Calculated properties

| Compound | Symmetry | Case | Functional | Remark | Result | measured |
|---|---|---|---|---|---|---|
| Al5BP6 | No. 12 | - | DFT (PBEsol) | - | average distance from the Al site to its first coordination shell 2.499 Å | - |
| Mg2SnS2Te | No. 156 | - | r2SCAN meta-GGA | - | density 4.375 g/cm³; mean NN distance 2.736 Å; unit-cell edge length a 3.961 Å; c 10.03 Å; average distance from the Mg site to its 6 nearest neighbors 2.754 Å | - |
| Ti3Rh2Cu2Al | Pmm2 | +2.4% biaxial strain in the (001) plane, other dimensions held | r2SCAN meta-GGA | doubtful: two programs disagree under PBEsol | strain energy 13.91 meV/atom | - |
| Sr-Cd compound SrCd5 | No. 216 | - | r2SCAN meta-GGA | - | lowest Γ-point phonon frequency excluding acoustic modes (imaginary reported as negative) 41.21 cm⁻¹ | - |
| yttrium rhodium hydride YRhH6 | No. 166 | -3% uniaxial strain along [0001], other dimensions held | DFT (PBEsol) | - | strain energy 2.971 meV/atom; tension-positive uniaxial stress -4.098 GPa | - |
| CH3N3O2S | No. 2 | +1% uniaxial strain along [001] | r²SCAN+D3(BJ) | doubtful | hole effective mass (harmonic mean over directions) 4.630 m_e | - |
| Al2SiO5 | Cmcm | - | HISS | - | polycrystalline shear wave velocity 6.029 km/s; θD from the mean sound velocity 958.9 K | Al2SiO5 (andalusite, Pnnm): transverse speed of sound = 5.611 km/s (single crystal, 298 K, Hill average from single-crystal elastic constants, Brillouin scattering); Al2SiO5 (sillimanite, Pnma): Debye temperature = 772 K (from elastic constants) |
| sodium niobium tungsten oxide NaNbWO6 | No. 113 | +1% biaxial strain in the (001) plane | HSE06 hybrid DFT | - | theoretical energy gap 3.91 eV | - |
| Sb2Te3 | R-3c | +2% uniaxial strain along [1-100] | r2SCAN meta-GGA | - | average volume per atom 36.6 Å3/atom | unstrained Sb2Te3 (R-3m): volume = 31.97 Å³/atom (302 K, diffraction) |
| chromium vanadium fluoride CrVF6 | No. 148 | - | r2SCAN meta-GGA | - | enthalpy of formation -3.18 eV per atom | - |
| InBP2 | P-4m2 | - | r²SCAN+D3(BJ) | - | enthalpy of formation -0.03 eV per atom | - |
| ScBr3 | P63/m | - | DFT (PBEsol) | doubtful | average electron effective mass 1.32 m_e | - |
| Hf2GaC | R3m | at 4 GPa | HSE06 hybrid DFT | - | theoretical energy gap 0.00 eV | - |
| Co2NiGa | P4/mmm | - | r2SCAN meta-GGA | - | theoretical energy gap 0.00 eV | - |
| Sr2NiO3Cl | P4/nmm | - | r2SCAN meta-GGA | - | unit-cell edge length a 3.823 Å; c 14.64 Å; density 4.926 g/cm³; mean NN distance 2.232 Å | a = 3.839, c = 14.364 Å (4 K, neutron powder diffraction) |
| Hg3Zn3Se4Te2 | No. 156 | -4.5% uniaxial strain along [0001], other dimensions held | Stillinger-Weber (force field) | - | strain energy 16.49 meV/atom; tension-positive uniaxial stress -4.481 GPa | - |
| La-Co-Ga compound La2CoGa8 | No. 123 | -2% uniaxial strain along [100] | PET-OMat-S (machine-learned potential) | - | average volume per atom 20.0 Å3/atom | - |
| α-UCdO4 | - | - | DFT-LDA | - | hole effective mass (harmonic mean over directions) 1.399 m_e | - |
| Na2ThSb2 | P-3m1 | +1.5% shear strain between [1-100] and [11-20] | HSE06 hybrid DFT | - | theoretical energy gap 1.19 eV | - |
| In2TeSe | - | sheet | evGW0@r²SCAN | - | theoretical Eg^dir 2.711 eV | - |
| Ir4CuAl3 | Pmmm | - | vdW-DF-cx | - | enthalpy of formation -0.69 eV per atom | - |
| tantalum tungsten titanium carbide Ta2W3TiC6 | No. 99 | - | PBEsol+DMFT | - | largest paramagnetic-state d-shell local moment at long times 0.054 μ_B; largest instantaneous d-shell magnetic moment 1.513 μ_B; m*/m_band 1.012 | - |
| lanthanum scandium aluminum oxide La2ScAlO6 | No. 12 | - | evGW0@r²SCAN | - | theoretical Eg^dir 5.983 eV | - |
| ZrNbCAs | No. 156 | - | r2SCAN meta-GGA | - | enthalpy of formation -1.00 eV per atom | - |